First-principles data

Calculations on Al$_{3}$As$_{5}$In$_{2}$ (R3m, rhombohedral) (ε$_{biax}$ = +2% in the (0001) plane) with LDA yield a hole effective mass (harmonic mean over directions) of 0.113 m_0, a strain energy per atom of 8.216 meV atom⁻¹ and an average in-plane stress (tensile positive) of 2.706 GPa.
Calculations on HfRuTi2O8 (P2) (on the lattice of HfZrTi2O8) with PBE (remark: doubtful: the average over energy may be far from the value at the Fermi level itself, and can even change the other way) yield a spin polarisation in the vicinity of the Fermi level of -82.37 %.
With PBEsol, we obtain for NbO$_{8}$Ta$_{2}$V (Cmm2, orthorhombic) (ε$_{biax}$ = -1% in the (001) plane) a longest center-to-vertex distance in the O coordination polyhedron of 2.109 angstrom and a relative change in the (001) interplanar spacing of 1.089 %.
Calculations on Ag$_{2}$TaW (Imm2, orthorhombic) with PBE yield an electronic density of states near the Fermi level (within about 0.2 eV) of 0.937 states/eV per atom and a Fermi-surface average of v$_{F}$ of 2.727 10⁵ m/s.
Calculations on AlInO$_{3}$ (R3c, rhombohedral) with PBE yield an incompressibility of 168 GPa.
In experiments on GaSe (P63/mmc), the smallest direct gap is 1.97 eV (powder, diffuse reflectance). Calculations on 2H beta-gallium monoselenide with HSE06@PBE yield a theoretical lowest direct bandgap of 1.599 eV.
With PBE, we obtain for hexagonal La₃AgGeS₇ (P6₃, #173) ((0001) biaxial strain, ε = +2%) a V/N of 24.0 A^3/atom.
With GFN1-xTB (tight binding), we obtain for MoNbS$_{2}$Se$_{2}$ (P$\bar{6}$m2, hexagonal) (remark: without LO-TO splitting) a maximum zone-center phonon frequency (no LO-TO splitting) of 340 cm^-1.
With PBEsol, we obtain for defect chalcopyrite cadmium aluminum selenide (I$\bar{4}$, tetragonal) (ε$_{biax}$ = +2.4% in the (001) plane) a lowest ω$_{opt}$(Γ) (< 0 if imaginary) of 63.76 cm^-1, a mean clamped-ion dielectric constant of 6.440 and a zero-frequency electronic refractive index (directional average) of 2.538.
With PBE, we obtain for TaW3S8 (P-6m2) an electronic density of states near the Fermi level (within about 0.4 eV) of 0.174 states/eV per atom.
Calculations on GeO$_{4}$Si (Cmmm, orthorhombic) (uniaxially strained by +1.6% along [100], zero transverse strain) with GLLB-SC yield a m$_{e}$* of 0.38 m_0.
With vdW-DF-C09, we obtain for Sr2RuSnO6 (I4/m) (+1% uniaxial strain along [001]) an electronic density of states near the Fermi level (within about 0.2 eV) of 0.496 states/eV per atom, a spin polarisation in the vicinity of the Fermi level of -98.74 % and a maximum atom-resolved spin moment of 1.318 μ_B.
Calculations on CaO$_{6}$SrTi$_{2}$ (P4/mmm, tetragonal) (P = 3 GPa) with PBE yield a m$_{e}$* of 0.56 m_0.
Calculations on rock-salt ZnS (Fm-3m) with MACE-MPA-0 (machine-learned potential) yield an E − E(P63mc) of 310.6 meV atom⁻¹.
With PET-MAD-S 1.6 (machine-learned potential), we obtain for O$_{4}$VW (I$\bar{4}$m2, tetragonal) (remark: without LO-TO splitting) a maximum zone-center phonon frequency (no LO-TO splitting) of 674 cm^-1.
In the lab, MnSi (P213) shows a volume of 11.82 Å³/atom (diffraction). With MACE-MPA-0 (machine-learned potential), we obtain for B20 manganese silicide a V/N of 11.8 A^3/atom.
With PBE, we obtain for KNaH4N2 (Pm) (at 3 GPa) a hole effective mass (harmonic mean over directions) of 1.143 m_0.
Calculations on BHfMn (P$\bar{6}$2m, hexagonal) with MACE-MPA-0 (machine-learned potential) yield an incompressibility of 229 GPa.
When HgTe (zincblende, F-43m) is measured, the bulk modulus is 43 GPa. With r²SCAN, we obtain for cinnabar mercury(II) telluride an incompressibility of 14 GPa.
Calculations on Ga4NPSb2 (R3m) (at 1 GPa) with optB88-vdW yield a theoretical E$_{gap}$ of 0.00 eV.
With GW (G₀W₀@LDA), we obtain for HgI$_{4}$Mg (P$\bar{4}$m2, tetragonal) ((001) plane strained biaxially by +1.5%, remaining dimensions unchanged) a theoretical lowest direct bandgap of 2.904 eV.
With PBEsol, we obtain for Ge$_{3}$Si$_{5}$Sn$_{2}$ (R3m, rhombohedral) a V/N of 23.2 A^3/atom.
Calculations on Al$_{3}$Cu$_{3}$Ru$_{4}$ (C2/m, monoclinic) (ε$_{biax}$ = -1.5% in the (001) plane) with r²SCAN yield a lattice constant a of 14.69 angstrom, a unit-cell edge length b of 2.929 angstrom, a lattice parameter c of 6.101 angstrom, a mass density of 8.753 g/cm³, an average nearest-neighbor distance of 2.504 angstrom and a minimum first-shell distance around Al of 2.511 angstrom.
With SCAN, we obtain for B$_{2}$NbTa (P4/mmm, tetragonal) (at the lattice parameters of NbTaC$_{2}$) an electronic density of states near the Fermi level (within about 0.2 eV) of 0.176 states/eV per atom and a Fermi-surface average of v$_{F}$ of 5.923 10⁵ m/s.
Calculations on Si$_{11}$Sn (P$\bar{4}$m2, tetragonal) (ε$_{biax}$ = +3% in the (001) plane) with GFN1-xTB (tight binding) yield a V/N of 23.4 A^3/atom.
With PBE, we obtain for Co$_{4}$Ge$_{7}$Si (C2, monoclinic) an E$_{f}$ of -0.18 eV/atom.
With PBEsol, we obtain for GaP$_{3}$Sb$_{2}$ (Imm2, orthorhombic) a lowest ω$_{opt}$(Γ) (< 0 if imaginary) of 66.49 cm^-1.
With PBEsol, we obtain for Ge$_{3}$O$_{8}$Si (R$\bar{3}$, rhombohedral) (ε$_{biax}$ = -3% in the (10$\bar{1}$0) plane) a theoretical lowest direct bandgap of 2.226 eV.
With PBEsol, we obtain for La$_{2}$O$_{9}$V$_{2}$ (C2/m, monoclinic) (at the lattice parameters of La$_{2}$Ta$_{2}$O$_{9}$) an electronic density of states near the Fermi level (within about 0.4 eV) of 0.161 states/eV per atom.
Calculations on CdPbSSe (P3m1, trigonal) (under uniaxial strain of -1% in the [11$\bar{2}$0] direction) with HSE06@PBE yield a theoretical E$_{gap}$ of 0.99 eV.
With PBE, we obtain for rock-salt titanium(IV) carbide (Fm$\bar{3}$m, cubic) (P = 6 GPa) an electronic density of states near the Fermi level (within about 0.2 eV) of 0.147 states/eV per atom.
Calculations on Ge$_{2}$N$_{4}$Sn (R3m, rhombohedral) with PET-MAD-S 1.6 (machine-learned potential) (remark: without LO-TO splitting) yield a maximum zone-center phonon frequency (no LO-TO splitting) of 877 cm^-1.